DFT results

compound, space group, system, theory, remark, result, expt.
stannic oxide, No. 180, -, DFT-PBE, -, formation enthalpy -1.23 eV/atom, "SnO2 (tetragonal, P42/mnm): formation enthalpy -580.7 kJ/mol, or -2.006 eV/atom (298 K)"
tetrataenite (NiFe), -, (001)-plane biaxial strain: +1%, DFT-PBE, -, N(E) within ~0.2 eV of EF 0.665 states/eV per atom; average Fermi velocity 4.499 10⁵ m/s; DOS spin polarization near EF -50.53 %; maximum atom-resolved spin moment 2.830 μ_B; strain energy 1.769 meV/atom; ⟨σ∥⟩ (tension positive) 2.685 GPa, "unstrained NiFe (alloy, Fm-3m): ordered moment 2.6 μB (for Fe, neutron diffuse scattering)"
Zr2MoRu3Si3, Amm2, -, DFT-PBEsol, -, N(E) within ~0.2 eV of EF 0.576 states/eV per atom, -
MoSeTe, No. 187, (0001)-plane biaxial strain: -1.5%, r2SCAN+D3(BJ), without LO-TO splitting, highest Γ-point phonon frequency 348 1/cm, -
YAgSTe, Pmm2, on the lattice of ScAgSTe, DFT-PBEsol, doubtful, CBM effective mass 0.44 m_0, -
Sn₂ZrHfO₆, No. 160, -, MACE-MPA-0 (machine-learned potential), without LO-TO splitting, highest Γ-point phonon frequency 735 1/cm, -
LiLaSn2O6, Pmm2, -, DFT-PBE, -, CBM effective mass 0.22 m_0, -
Sr₂CaGa₃Si₃H₃, No. 146, -, DFT-PBEsol, without LO-TO splitting, highest Γ-point phonon frequency 1118 1/cm, -
CuZnO2, R-3m, at 12 GPa, PBE+D4, -, N(E) within ~0.2 eV of EF 0.533 states/eV per atom; average Fermi velocity 2.452 10⁵ m/s; DOS spin polarization near EF -80.89 %; maximum atom-resolved spin moment 0.577 μ_B, -
H₄ScNF₄, No. 140, -, PBE+D3(BJ), -, mean atomic volume 10.2 Å^3/atom, "H4ScNF4 (Pnma): volume 10.73 Å³/atom (93 K, diffraction)"
Li₄AgCuAs₂, No. 160, -, DFT (r2SCAN), -, CBM effective mass 0.04 m_0, -
CdHg₂Se₂Te, No. 44, -, MACE-MPA-0 (machine-learned potential), without LO-TO splitting, highest Γ-point phonon frequency 117 1/cm, -
TaVC₂, No. 123, -, PET-OMat-S (machine-learned potential), without LO-TO splitting, highest Γ-point phonon frequency 674 1/cm, -
Zn₃CdSnSiO₈, No. 160, -, DFT-PBEsol, doubtful, mean clamped-ion dielectric constant 4.735; zero-frequency electronic refractive index (directional average) 2.176, -
HfMoN₂, No. 187, -, DFT-PBE, -, mean atomic volume 10.9 Å^3/atom, -
Ga3AlP4, Cm, -2% biaxial strain in the (010) plane, MS2, -, CBM effective mass 0.36 m_0, -